{"compound": "(1 1 0) Au3In3Sn2 surface", "space_group": "Pmm2, orthorhombic", "system": "film 9.5 angstroms in thickness", "method": "WC", "WF [eV]": 4.4}
{"compound": "(0 1 0) Mg2AgInSe4 surface", "space_group": "Cm, monoclinic", "system": "film 6.4 angstroms in thickness", "method": "DFT-PBEsol", "specific surface energy [J/m2]": 0.4}
{"compound": "Ga3Al3B2P8", "space_group": "R3m, rhombohedral", "system": "Se incorporated on the P sublattice (site 1 of 8), 1/24 substitution", "method": "DFT (r2SCAN)", "remark": "doubtful", "calculated largest energy gap near the Fermi level [eV]": 0.303}
{"compound": "TaCr2", "space_group": "Fd-3m", "system": "Mg substituting for Ta, 1 in 8", "method": "MS1", "DOS near EF (about ±0.4 eV) [states/eV per atom]": 0.722}
{"compound": "AcAuAsH", "space_group": "P3m1, trigonal", "system": "neutral Ac vacancy, 32-atom simulation cell", "method": "DFT (r2SCAN)", "calculated electronic gap between occupied and empty levels [eV]": 0.000}
{"compound": "V2Co2PtNi3", "space_group": "I4mm, tetragonal", "method": "DFT (r2SCAN)", "calculated bandgap [eV]": 0.0}
{"compound": "(1 0 0) BaAu3Ge surface", "space_group": "I4mm, tetragonal", "system": "film 11.9 angstroms in thickness", "method": "r2SCAN+SOC", "remark": "doubtful: it includes the strain energy of another functional's geometry", "specific surface energy [J/m2]": 0.7}
{"compound": "(11-20) LaAuCu2 surface", "space_group": "R3m, rhombohedral", "system": "film 6.4 angstroms in thickness", "method": "DFT (r2SCAN)", "DOS near EF (about ±0.2 eV) [states/eV per atom]": 0.444}
{"compound": "Fe3Ge", "space_group": "Pm-3m", "method": "DFT (r2SCAN)", "DOS near EF (about ±0.2 eV) [states/eV per atom]": 0.396, "mean Fermi velocity ⟨vF⟩ [10⁵ m/s]": 5.269, "spin polarisation in the vicinity of the Fermi level [%]": 8.80, "largest local magnetic moment (spin contribution) [μB]": 2.728, "measured": "ordered moment 2.2 μB (for Fe, magnetization and Mossbauer spectroscopy)"}
{"compound": "(1 0 1) CoCuSn4 surface", "space_group": "P4/mmm, tetragonal", "system": "film 3.6 angstroms in thickness", "method": "DFT-PBEsol", "DOS near EF (about ±0.2 eV) [states/eV per atom]": 0.783, "spin polarisation in the vicinity of the Fermi level [%]": -26.51, "largest local magnetic moment (spin contribution) [μB]": 0.630}
{"compound": "Zr3Pt2AuAl3", "space_group": "P31m, trigonal", "system": "neutral Au vacancy, 54-atom simulation cell", "method": "optB88-vdW", "DOS near EF (about ±0.4 eV) [states/eV per atom]": 0.595}
{"compound": "SrZn2GeSi", "space_group": "I4mm, tetragonal", "system": "neutral Ge-on-Si antisite, 25-atom simulation cell", "method": "DFT (r2SCAN)", "DOS near EF (about ±0.4 eV) [states/eV per atom]": 0.184}
{"compound": "(1 0 0) lutetium cobalt oxide perovskite surface", "system": "film 8.1 angstroms in thickness", "method": "CHGNet 0.3.0 (machine-learned potential)", "specific surface energy [J/m2]": 0.8}
{"compound": "FeCu2Co2Pt4", "space_group": "Cm, monoclinic", "method": "DFT-PBEsol", "formation energy [eV per atom]": -0.1}
{"compound": "Ti5Mo5Ge3Si3", "space_group": "Cm", "system": "Mn substituting for Ti (next to 2 Ge, 2 Mo, 3 Si and 4 Ti), 1 in 10", "method": "N12", "remark": "doubtful: it includes the strain energy of another functional's geometry", "substitution energy E_sub [eV]": 1.5}
{"compound": "Ru4Pt", "space_group": "P63/mmc, hexagonal", "method": "SevenNet-l3i5 (machine-learned potential)", "elastic stiffness coefficient c44 [GPa]": 69.53, "ν (Hill average)": 0.388}
{"compound": "Ni8Au", "space_group": "I4/mmm", "method": "DFT (r2SCAN)", "formation energy [eV per atom]": 0.1}
{"compound": "modified-fluorite ruthenia", "method": "WC", "DOS near EF (about ±0.4 eV) [states/eV per atom]": 0.553}
{"compound": "K3NbO2S2", "space_group": "Fmm2", "method": "hybrid DFT (HSE06)", "a-axis length [angstrom]": 9.361, "cell length b [angstrom]": 10.35, "unit cell dimension c [angstrom]": 9.181, "theoretical density [g cm⁻³]": 2.287, "mean nearest-neighbour (NN) spacing [angstrom]": 2.289, "minimum distance between any two atoms [angstrom]": 1.785}
{"compound": "Li3AlGa2O6", "space_group": "C2/m", "method": "DFT-PBEsol", "formation energy [eV per atom]": -2.3}
{"compound": "Sc3AlO", "space_group": "Pmmm, orthorhombic", "method": "SevenNet-l3i5 (machine-learned potential)", "remark": "doubtful: it relaxed to a cell whose proportions differ from the given one's by over 8%", "bulk modulus K [GPa]": 79}
{"compound": "GeTiSe3", "space_group": "R-3, rhombohedral", "system": "two-dimensional structure, number of layers: 2", "method": "r2SCAN+rVV10", "mean nearest-neighbour (NN) spacing [angstrom]": 2.512, "thickness between the outermost atoms [angstrom]": 9.543, "mean layer spacing [angstrom]": 6.176}
{"compound": "(1 0 1) ordered Hf2Ge0.5Si0.5 surface", "space_group": "P4/mcc, tetragonal", "system": "film 6.1 angstroms in thickness", "method": "DFT-PBEsol", "calculated bandgap [eV]": 0.0}
{"compound": "Sr2HgAsSb", "space_group": "Cmc21", "method": "MACE-MPA-0 (machine-learned potential)", "formation energy [eV per atom]": -0.8}
{"compound": "Ca2SnO4 (dicalcium stannate)", "space_group": "Pbam, orthorhombic", "method": "hybrid DFT (HSE06)", "calculated largest energy gap near the Fermi level [eV]": 4.490, "calculated electronic gap between occupied and empty levels [eV]": 4.490, "measured": "band gap 5.05 eV"}
{"compound": "(1 0 0) Sc5SbTe4 surface", "space_group": "I4/m, tetragonal", "system": "film 9.2 angstroms in thickness", "method": "TASK", "WF [eV]": 2.6}
{"compound": "Fe3Co3Ni2", "space_group": "Fmmm", "method": "DFT-PBEsol", "calculated bandgap [eV]": 0.0}
{"compound": "Mo3S2Se4", "space_group": "Cm", "system": "sheet, 1 layer", "method": "HSE06+D3(BJ)", "CBM effective mass [m0]": 0.43}
{"compound": "WPd2", "space_group": "I4/mmm", "method": "DFT (r2SCAN)", "DOS near EF (about ±0.4 eV) [states/eV per atom]": 0.652}
{"compound": "Ti2Pd2Sn", "space_group": "R-3m", "system": "(10-11) surface, 7.4 Å film", "method": "DFT (r2SCAN)", "magnetic moment per atom [μ_B/atom]": 0.3}
{"compound": "Na2ScAgF6", "space_group": "R3", "system": "neutral F interstitial, 30-atom cell", "method": "DFT (r2SCAN)", "largest local magnetic moment (spin contribution) [μB]": 0.373}
{"compound": "(1 0 0) CsNaHgTe2 surface", "space_group": "I-4m2, tetragonal", "system": "film 7.1 angstroms in thickness", "method": "DFT-PBEsol", "electron affinity χ [eV]": 3.5}